DFT results

TiNbCN (P4/mmm), (110) face, 8.7 Å film; LDA (VWN) (remark: doubtful: it includes the strain energy of another functional's geometry); surface energy 1.76 J/m2
MoRu3 (P63/mmc), (0001) face, 8.6 Å film; DFT (PBEsol); mean distance to the nearest neighbour 2.545 Å; distance between the film's outermost nuclei 6.344 Å; shortest distance between two atoms 2.534 Å
rhombohedral GeSe (R3m), (11-20) face, 15.7 Å film; DFT (LDA); ionization energy 4.98 eV; vs experiment: GeSe (orthorhombic (GeS-type, Pnma)): ionisation energy 5.47 eV (photoemission)
Pt2Pd3, (100) film, about 8 Å thick ({211} on the underlying cubic axes); DFT (PBEsol); density of states within about 0.2 eV of the Fermi level 2.074 states/eV per atom